At the DFT-PBEsol level, Ca3Mg3Ag2Au4 in Cm, No. 8 shows a bulk modulus K of 41 GPa. According to DFT (r2SCAN), Sc2PdAg in Immm has a theoretical bandgap of 0.00 eV. According to GW (G₀W₀@HSE06), CaGeTe2 in Pm, No. 6 has a theoretical direct gap Eg,dir of 1.416 eV. At the HISS level, CuAl in Pm-3m, No. 221 (+0.8% biaxial strain parallel to (001)) shows an average volume per atom of 13.2 A^3/atom. When unstrained CuAl (C2/m) is measured, the volume is 14.03 Å³/atom (diffraction). According to DFT (r2SCAN), Hf5ScRu4Ga2 in I4/mmm, No. 139 has a DOS near EF (about ±0.4 eV) of 0.467 states/eV per atom, a highest Gamma-point phonon wavenumber of the calculated cell of 266.0 cm^-1 and a ΔH_mix relative to Sc3Ru2Ga (P4/mmm) and Hf3Ru2Ga (P4/mmm) of -17.77 meV/atom. According to HSEsol, Zr2CuGe in P4/mmm has a theoretical bandgap of 0.00 eV. At the hybrid DFT (HSE06) level, Al5P2AsN2 in I-4m2, No. 119 (at 1.5 GPa) shows an average volume per atom of 15.8 A^3/atom. At the PET-OMat-S (machine-learned potential) level, HfNb2TaC4 in P2/m, No. 10 shows a lowest Γ-point phonon frequency excluding acoustic modes (imaginary reported as negative) of 94.55 cm^-1. According to hybrid DFT (HSE06), Ba2ScLiO4 in P4/mmm has a theoretical direct gap Eg,dir of 3.257 eV. According to DFT (r2SCAN), AuCuGa2O4 in P-6m2 (at 4 GPa) has a lowest Γ-point phonon frequency excluding acoustic modes (imaginary reported as negative) of 47.50 cm^-1. According to r2SCAN+D3(BJ), BaN2 in I4/mmm has a DOS near EF (about ±0.2 eV) of 0.561 states/eV per atom, an average band velocity magnitude at EF of 5.421 10⁵ m/s, an isotropically averaged Drude plasma energy of 5.135 eV, an ωp (basal plane) of 4.335 eV, a ħω_p,c of 6.444 eV and an orientationally averaged ρλ figure of merit of 11.03 10⁻¹⁶ Ω m². According to DFT-PBEsol, Mg2GeSiSb4 in I-4, No. 82 has an electron effective mass of 0.36 m0. At the r2SCAN+rVV10 level, ZrSn3S3Se5 in P3m1 shows an average volume per atom of 25.0 A^3/atom. According to DFT (r2SCAN), MgPb4Se2Te3 in R3m, No. 160 has a harmonic average of the effective mass of holes over crystal directions of 0.720 m0. According to TM, Zr2Ta2Au in I4/mmm, No. 139 has a DOS near EF (about ±0.2 eV) of 0.991 states/eV per atom. At the DFT-PBEsol level, In5NAs3Sb in R3m, No. 160 (at 2 GPa) shows a DOS near EF (about ±0.2 eV) of 0.096 states/eV per atom. According to DFT-PBEsol, barium aluminum tantalate in Fm-3m, No. 225 (at 2 GPa) has a static dielectric constant ε0 of 21.7. At the BLYP level, CrNi2Ag in P4/mmm shows an average volume per atom of 13.4 A^3/atom. According to PET-OMAD-S (machine-learned potential), Sc4PdNi2Cu in R-3m, No. 166 ([0001]–[1-100] shear strain: +1.5%) has a lowest Γ-point phonon frequency excluding acoustic modes (imaginary reported as negative) of 78.67 cm^-1. According to rVV10, zirconium(IV) telluride in R-3m, No. 166 has a lowest Γ-point phonon frequency excluding acoustic modes (imaginary reported as negative) of 15.57 cm^-1. At the r2SCAN0 level, wurtzite cadmium(II) selenide (+1% biaxial strain parallel to (10-10)) shows a theoretical bandgap of 2.41 eV. When unstrained CdSe (α, P63mc) is measured, the band gap is 1.74 eV (298 K). At the DFT-PBEsol level, HfAg2 in P6/mmm, No. 191 (remark: without LO-TO splitting) shows a highest phonon wavenumber at q = 0 (without LO–TO splitting) of 191 cm^-1. According to MACE-MPA-0 (machine-learned potential), Nb3C2 in P4/mbm, No. 127 has an E_form of -0.23 eV/atom. According to hybrid DFT (HSE06), Ti2Rh2SbAs in P-4m2, No. 115 (remark: without LO-TO splitting) has a highest phonon wavenumber at q = 0 (without LO–TO splitting) of 297 cm^-1.